Simulation summary

monoclinic Sr2PbS3 (C2/c) by B3PW91 => computed band gap 3.7 eV
tetragonal silver(I) chloride (AgCl) (P4_2/mnm), (100) surface plane, film 10.6 angstroms in thickness by HSE12 => computed band gap 3.1 eV; vs experiment: bulk AgCl (rock-salt, Fm-3m): band gap = 3.2 eV (300 K, indirect)
monoclinic CoMnS3 (100) (P2_1/m), film 22.6 angstroms in thickness by r2SCAN meta-GGA => computed band gap 0.0 eV
rock-salt neptunium arsenide (001), film 5.7 angstroms in thickness by optPBE-vdW => computed band gap 0.0 eV
Mg2MoWN4 (C2/m) by HSE06 hybrid DFT => computed band gap 1.4 eV
tetragonal aluminum antimonide (AlSb) (P4_2/mnm), (100) surface plane, film 15.0 angstroms in thickness by PBEsol+D3(BJ) => computed band gap 0.4 eV; vs experiment: bulk AlSb (phase not stated): band gap = 1.6 eV (indirect, approximate absorption edge, optical absorption)
tetragonal Hf2Ti4In2C (101) (I4/mmm), film 19.6 angstroms in thickness by HSE06 hybrid DFT => computed band gap 0.0 eV
rhombohedral Ga3Al2N3P2 (R3m) by HSE06 hybrid DFT => computed band gap 0.0 eV
trigonal FeCoNi2 (10-10) (P-3m1), film 6.4 angstroms in thickness by HSE06 hybrid DFT => computed band gap 0.0 eV
WRuGe2 (Fm-3m), (110) surface, 8.6 Å film by HSEsol+SOC => computed band gap 0.0 eV
Au5Ag2Cu (I4/mmm), (100) surface, 10.0 Å film by r2SCAN meta-GGA => computed band gap 0.0 eV
rhombohedral PbSnSe2 (R-3m) by HISS => computed band gap 0.3 eV
orthorhombic CoNi2 (001) (Immm), film 3.7 angstroms in thickness by PBEsol+SOC => computed band gap 0.0 eV
orthorhombic Y2PdPtAs2 (Pmc2_1) by r2SCAN-L => computed band gap 0.0 eV
WIr2Ga, thin film exposing the (110) face, film thickness ~10 Å by HSE06 hybrid DFT => computed band gap 0.0 eV
monoclinic Hf2N2O (010) (P2_1/m), film 5.1 angstroms in thickness by HSE06 hybrid DFT => computed band gap 2.4 eV
tetragonal ordered Hf0.2Zr0.8Zn (110) (P4/mmm), film 9.3 angstroms in thickness by DFT (PBEsol) => computed band gap 0.0 eV
triclinic TaNbMoS5Se (P1) by r2SCAN+D3(BJ)-ATM => computed band gap 0.0 eV
rhombohedral ordered Hg0.2Zn0.8Se0.2Te0.8 (11-20) (R3m), film 6.4 angstroms in thickness by HSE06 hybrid DFT => computed band gap 2.3 eV
1T-palladium diselenide, atomically thin sheet, 4L by r2SCAN+D3(BJ) => computed band gap 0.0 eV; vs experiment: PdSe2 (puckered pentagonal layered, Pbca): band gap = 0.77 eV (few layers, film, 8 layers, 300 K, optical absorption)
hexagonal CaLaPt4In2 (P-6m2) by HSE06 hybrid DFT => computed band gap 0.0 eV
TiW2 (I4/mmm), (110) surface, 11.1 Å film by HSE06 hybrid DFT => computed band gap 0.0 eV
tetragonal LaPdCuSn2 (P4/nmm) by HSE06 hybrid DFT => computed band gap 0.0 eV
tetragonal Zr8Ni (I4/mmm) by HSE06 hybrid DFT => computed band gap 0.0 eV
monoclinic Fe2Pt4Ni3 (110) (C2/m), film 10.2 angstroms in thickness by HSE06 hybrid DFT => computed band gap 0.0 eV
orthorhombic Ru2PtCuAl2 (100) (Cmmm), film 8.3 angstroms in thickness by BLYP => computed band gap 0.0 eV
NbWMo4 (Cmm2), (010) surface, 6.7 Å film by r2SCAN meta-GGA => computed band gap 0.0 eV
orthorhombic Cr4AgZnTe4Se4 (Imm2) by r2SCAN+rVV10 => computed band gap 0.0 eV
orthorhombic MnFeB3 (001) (Cmcm), film 10.3 angstroms in thickness by DFT (PBEsol) => computed band gap 0.0 eV
monoclinic Ti8Co6PdPt (P2/m) by HSE06 hybrid DFT => computed band gap 0.0 eV
tetragonal dinickel silicide (Ni2Si) (P4/nmm), (100) surface plane, film 15.3 angstroms in thickness by r2SCAN+rVV10 => computed band gap 0.0 eV; vs experiment: bulk Ni2Si (Pnma): band gap = 0 eV (metallic, no gap)
hexagonal Ba3RhC3N3 (0001) (P6_3/m), film 11.5 angstroms in thickness by HSE06 hybrid DFT => computed band gap 0.2 eV